1. HfGeO<sub>4</sub> in I4<sub>1</sub>/a, tetragonal: DFT-r2SCAN (remark: without LO-TO splitting) highest phonon wavenumber at q = 0 (without LO–TO splitting) 800 1/cm
2. Li<sub>2</sub>O in Fm-3m, cubic: DFT-PBEsol volume per atom 8 Å³ per atom [observed: volume = 8.19 Å³/atom (diffraction)]
3. B20 RuGe in P213, +1% uniaxial strain along [111]: GW (G0W0 from HSE06) (remark: doubtful) computed band gap 0.5 eV [observed: unstrained RuGe (B20 cubic, P213): band gap = 0.15 eV (ceramic, electrical resistivity)]
4. K<sub>2</sub>CsBr<sub>3</sub> in Immm, orthorhombic, external pressure of 6 GPa: GW (G0W0 from HSE06) computed direct band gap 7.467 eV
5. BaMgZnGa2 in I-4m2, +2% uniaxial strain along [110], other dimensions held: DFT-PBEsol lowest zone-center optical phonon frequency (negative if imaginary) 80.11 1/cm
6. AgZn<sub>5</sub>Au<sub>2</sub>La<sub>4</sub> in Fmm2, orthorhombic: HSE03 computed band gap 0.0 eV
7. Sn<sub>4</sub>In<sub>2</sub>Pd<sub>3</sub>Ni<sub>3</sub> in Imm2, orthorhombic: DFT-r2SCAN density 8.838 g cm⁻³, ⟨d<sub>NN</sub>⟩ 2.641 angstrom, lattice parameter a 8.689 angstrom, unit-cell edge length b 9.446 angstrom, cell length c 5.493 angstrom, mean bond length at the Ni site for 10-fold coordination 2.701 angstrom
8. Bi4Se2S in R-3m: rVV10 elastic tensor component C<sub>33</sub> 43.78 GPa, elastic tensor component C<sub>44</sub> 23.71 GPa, isotropic Poisson ratio (VRH) 0.300